First-principles data

Cu1 K1 S2 (Cmcm) was studied in PET-MAD-S 1.6 (machine-learned potential), where its energy of formation equals -0.7 eV/atom. Within PET-OMAD-S+D3(BJ) (machine-learned potential), ordered Bi2S1.5Te1.5 (C2/m) is found to have a lowest optical phonon at the zone centre (negative if imaginary) of 31.16 cm⁻¹. Measurements on Mg (P63/mmc) find a mean surface energy of 0.79 J/m². The (311) surface of Mg (Fm-3m) (5.4 Å film) was studied in PBEsol, where its surface energy equals 0.8 J/m2. Within PBEsol, a (11-20)-oriented C1 Si5 surface (P3m1) (film thickness 3.6 Å) (remark: doubtful: it includes the strain energy of another functional's geometry) is found to have a surface energy of 0.9 J/m2. a (11-20)-oriented Al4 As1 Ga1 P4 surface (R3m) (film thickness 5.8 Å) was studied in PBEsol, where its surface energy equals 1.0 J/m2. Within SevenNet-l3i5 (machine-learned potential), Ga1 In5 P1 Sb5 (Cm) is found to have an energy of formation of -0.1 eV/atom. Within PBEsol, a (001)-oriented triclinic RuP4 surface (film thickness 11.7 Å) is found to have an electron affinity of 4.8 eV. Within mBJ, O4 Rh1 Ta1 (I4_1md) is found to have a hole mass (harmonic mean over directions) of 1.842 m_e. Within LDA, a neutral N-on-C antisite (NC) in C1 N1 Ti2 (R-3m) (32 atoms per supercell) is found to have a mean outward shift of the defect site's first shell of neighbours of 0.001 Å and a largest shift of a host atom of 0.018 Å. Within PBE, CaBe2P2 (C2/m) is found to have a lattice constant a of 6.478 Å, a lattice constant b of 3.741 Å, a lattice constant c of 6.610 Å, a density of 2.489 g/cm³, a mean distance to the nearest neighbour of 2.362 Å and a mean distance from P to its 4 nearest neighbours of 2.242 Å. a (100)-oriented O4 Si1 Ti1 surface (Cmmm) (film thickness 15.7 Å) was studied in PW91 (remark: doubtful: it includes the strain energy of another functional's geometry), where its surface energy equals 0.6 J/m2. Ba2 Bi1 Nb1 O6 (I4/m) was studied in SevenNet-0+D3(BJ) (machine-learned potential), where its volume equals 16 Å³/atom. Within PBEsol, a (11-20)-oriented O3 Sc2 surface (R3m) (film thickness 5.1 Å) is found to have an ionization energy of 5.7 eV. A Sb substitutional on Te (SbTe) in a sheet of Mo1 Te2 (with 7.14% antimony) was studied in PBEsol (remark: doubtful: the moment doesn't fit the electron count, so bands are partly filled on this k-mesh), where its net spin moment of the cell equals 0.732 μB and its largest spin moment on one atom equals 0.067 μB. The (010) surface of La2FeO2S2 (C2/m) (7.8 Å film) was studied in PET-OMat-S (machine-learned potential), where its surface energy equals 0.8 J/m2. a (100)-oriented Ag1 Si4 surface (Fmmm) (film thickness 7.4 Å) was studied in vdW-DF-cx (remark: doubtful), where its density of states at the Fermi level equals 0.235 states/eV per atom. a (11-20)-oriented Al2 N1 P1 surface (P3m1) (film thickness 5.2 Å) was studied in PW91, where its electron affinity equals 3.9 eV. a (110)-oriented Ta1 Ti1 surface (Pm-3m) (film thickness 6.9 Å) was studied in PBE, where its surface energy equals 2.0 J/m2. In experiments on CuAlS2 (I-42d), the volume is 18.57 Å³/atom (diffraction). chalcopyrite CuAlS2 (I-42d) was studied in MACE-MPA-0 (machine-learned potential), where its volume equals 19 Å³/atom. Al1 Cu2 Ga1 S4 (I-4) was studied in PBE, where its lattice constant a equals 5.357 Å and its lattice constant c equals 10.59 Å. a (010)-oriented monoclinic ZrO2 surface (P2_1/c) (film thickness 5.2 Å) was studied in LDA (remark: doubtful: the cell's symmetry or starting geometry may have kept it from a lower structure), where its ionization energy equals 4.0 eV. Within r²SCAN, a (010) film of TiMo (about 9 Å thick ({110} on the underlying cubic axes)) is found to have a work function of 4.7 eV. A neutral Si-site vacancy (VSi) (site 8 of 9) in ordered Ge0.25Si0.75 (P3m1) (36 atoms per supercell) was studied in r²SCAN (remark: doubtful), where its net spin moment of the cell equals 0.125 μB and its largest spin moment on one atom equals 0.016 μB. wurtzite BP (P6_3mc) was studied in GFN1-xTB (tight binding), where its highest zone-centre vibration of the computed cell equals 788.9 cm⁻¹. Within PBEsol, B substituting for O (4-fold site) in KNb4O5F (P4/mmm) (1 in 15) is found to have a substitution energy of 7.4 eV. A neutral Sc vacancy (site 2 of 2) in Sc4AlInN6 (C2/m) (48-atom cell) was studied in r²SCAN, where its mean outward shift of the defect site's first shell of neighbours equals 0.154 Å and its largest shift of a host atom equals 0.199 Å. Within r²SCAN+rVV10, a 2D sheet of ordered W0.5Mo0.5S2 (C2/m) (1L) is found to have an electron affinity of 4.1 eV. Within revPBE, Ga2 In1 O6 Sc1 (R3) (remark: doubtful: it includes the strain energy of another functional's geometry) is found to have an energy of mixing from GaInO3 and GaScO3 in the R-3 structure of 4.451 meV/atom. Within PET-MAD-S 1.6 (machine-learned potential), a Ti substitutional on W (TiW) in C11b WSi2 (+2% biaxial strain in the (001) plane, 1/9 doping) is found to have a substitution energy of -0.4 eV. Pb2SnSiO6 (R-3) was studied in PBEsol, where its density equals 9.356 g/cm³, its mean distance to the nearest neighbour equals 2.013 Å, its lattice constant a equals 5.489 Å, its lattice constant c equals 13.41 Å, its mean distance from Sn to its 6 nearest neighbours equals 2.060 Å and its mean distance from Si to its 6 nearest neighbours equals 1.823 Å. a (010)-oriented As1 Fe1 S1 surface (P2_1/c) (film thickness 5.6 Å) was studied in PBEsol (remark: doubtful), where its ionization energy equals 5.0 eV. Within LDA, Al1 As2 In4 P3 (Cm) is found to have a volume of 25 Å³/atom.